Calculated properties

Compound & Symmetry & Case & Theory & Remark & Result & expt. \\
\hline
YInGa3Al3N8 & Pm & - & GGA-PBEsol & - & conduction-band effective mass 0.22 m₀ & - \\
AgAlO$_{2}$ & P6$_{3}$/mmc & - & GGA-PBEsol & - & volume 11 Å³ per atom & volume = 11.09 Å³/atom (diffraction) \\
ordered WS$_{1.5}$Se$_{0.5}$ & P3m1 & - & LDA & - & calculated largest eigenvalue gap in the neighborhood of the Fermi level 0.580 eV; calculated energy gap between occupied and unoccupied states 0.580 eV & - \\
rock-salt BaTe & Fm-3m & (110) surface, 19.7 Å film & HSE & - & calculated direct gap E$_{g}$,dir 1.978 eV & - \\
GaSe & - & neutral gallium monovacancy (V$_\text{Ga}$) (site 1 of 3) in a sheet, 36-atom host supercell, Ga-rich regime & GGA-PBEsol & - & formation energy E$_{f}$ 2.3 eV & - \\
Ge$_{2}$SiC & P$\bar{4}$m2 & neutral germanium monovacancy (V$_\text{Ge}$), periodic cell with 32 atoms & GGA-PBE & - & density of states within about 0.4 eV of the Fermi energy 0.193 states/eV per atom & - \\
Al2B2AsP2Sb & P1 & - & LAK & doubtful: it includes the strain energy of another functional's geometry & excess enthalpy over a mechanical mixture of Cm Al$_{2}$B$_{2}$As$_{3}$Sb and Cm Al$_{2}$B$_{2}$P$_{3}$Sb -14.01 meV per atom & - \\
Janus SnSSe & P3m1 & nanosheet, 3 ML & PBE+D3(BJ) & - & average nearest-neighbor distance ⟨d$_{NN}$⟩ 2.639 Å; thickness excluding van der Waals radii 14.92 Å; mean interlayer spacing ⟨d⟩ 5.924 Å & - \\
YScAlN$_{3}$ & P1 & - & PBE0 & - & calculated largest eigenvalue gap in the neighborhood of the Fermi level 2.165 eV; calculated energy gap between occupied and unoccupied states 2.165 eV & - \\
Zr2Se3Te & Cm & sheet, 1 layer & GGA-PBE & - & work function φ 5.0 eV & - \\
fcc Pd & - & copper substitutional (Cu$_\text{Pd}$), 1-in-27 replacement & optB88-vdW & doubtful & density of states within about 0.4 eV of the Fermi energy 1.475 states/eV per atom & - \\
HfSiC$_{2}$(11$\bar{2}$0) slab & P6$_{3}$mc & 5.0 Å thick layer & HSE06@PBE & - & IP 4.3 eV & - \\
ordered In$_{0.5}$Ga$_{0.5}$Se$_{0.5}$Te$_{0.5}$ & - & nanosheet & revPBE+D3 & doubtful & IP 4.8 eV & - \\
NbMoSi$_{3}$C$_{5}$ & Cm & - & r2SCAN+rVV10 & - & volume 12 Å³ per atom & - \\
LiCaMg$_{2}$ & P4/mmm & - & GGA-PBEsol & - & calculated bandgap 0.0 eV & - \\
BaSrRuSnO6 & I-4 & - & r²SCAN & doubtful: the gap is so narrow that the bands may be crossed or inverted & calculated bandgap 0.1 eV & - \\